Computed values

crystal	symmetry	functional	volume [A^3/atom]	observed
Na2MnCl4	Pbam	r2SCAN+U+rVV10	22.1	volume 22.66 Å³/atom (diffraction)
orthorhombic Pb2SnF6	Imm2	DFT (PBE)	18.0	-
monoclinic LiCrVO3	C2	PBE+U	9.5	-
Na2HgIn3	P3m1	DFT (r2SCAN)	25.7	-
monoclinic Y2CuGe2	C2/m	DFT (r2SCAN)	20.2	-
trigonal La4Pt2CdAs3	P3m1	DFT (r2SCAN)	26.4	-
trigonal MgSb2O6	P-31m	DFT (PBE)	12.2	MgSb2O6 (P42/mnm): volume 10.97 Å³/atom (diffraction)
Li2ZnSnS4	Pc	DFT (r2SCAN)	21.4	-
orthorhombic RbNaBe2O3	Pna2_1	r2SCAN+rVV10	13.4	-
LaPt4B	P6/mmm	DFT (r2SCAN)	16.7	-
Ni2CuAl5	R3m	DFT (r2SCAN)	14.4	-
tetragonal NaLiCu2Te2	P4mm	hybrid DFT (HSE06)	21.6	-
1:2 ordered perovskite Ba3CoNb2O9	-	DFT (r2SCAN)	13.7	-
tetragonal LuMg2In	P4/mmm	DFT (r2SCAN)	23.2	-
Bi2CoFeO6	Cm	r2SCAN+U	13.3	-
tetragonal Tl2NiPdF6	P4/mmm	r2SCAN+U	14.8	-